Q: What does HSE06 give for ordered In0.8Al0.2P0.2As0.8 (Imm2, #44) (under 1.5 GPa pressure)?
A: The calculated energy gap is 1.1 eV.

Q: What does PET-OMAD-S (machine-learned potential) give for RbCa2Cl5 (Immm, #71) (+2.4% [010]/[100] shear strain)?
A: The energy relative to the unstrained structure is 0.374 meV/atom and the shear stress σs is 0.189 GPa.

Task: estimate the vdW-DF3-opt1 result for 1T-HfSe2 (P-3m1) (+1.6% uniaxial strain along [1-100], other dimensions held).
Answer: calculated minimum vertical band gap 1.325 eV
In experiments on unstrained HfSe2 (1T, P-3m1), the smallest direct gap is 2.02 eV (reflectivity).

Q: What does AM05 give for Ti4C2SnP (P-6m2, #187)?
A: The calculated energy gap is 0.0 eV.